- α-cristobalite SiO2 (space group P41212), (100) surface, 10.2 Å film: DFT-PBE E_vac − E_CBM 4.81 eV; vs observed: SiO2 (amorphous): electron affinity 0.9 eV (298 K)
- wurtzite GaP (space group P63mc), Ge-on-P substitution, substituted fraction x = 1/18: DFT-HSE06 calculated largest gap near EF 1.474 eV, calculated E_LUMO − E_HOMO 0.000 eV, maximum spin magnetic moment on a single atom 0.126 μ_B; vs observed: GaP (wurtzite, P63mc): band gap 2.13 eV (nanostructure, 4 K)
- TaVCN (space group Cm): DFT-PBEsol D(E) averaged from about 0.4 eV below to about 0.4 eV above EF 0.596 states/eV per atom, formation energy referenced to the Pmm2 phases of TaVN2 and TaVC2 -16.98 meV/atom
- BiSbSeTe2 (space group P2/m), sheet, 1 layer: PET-OMat-S+D3(BJ) (machine-learned potential) E_f -0.18 eV per atom
- NiNb2S5 (space group Cmcm), sheet, 2 layers: DFT-PBEsol vacuum work function 5.51 eV
- ordered PtSi0.25Ge0.75 (space group Pm): MACE-MPA-0 (machine-learned potential) bulk modulus B0 155 GPa
- ZrV3 (space group Fm-3m): DFT-PBE atomic volume 15.6 Å³ per atom
- (10-10) wurtzite SiC surface, 13.4 Å film with H-terminated surfaces: RPBE E_vac − E_VBM 4.87 eV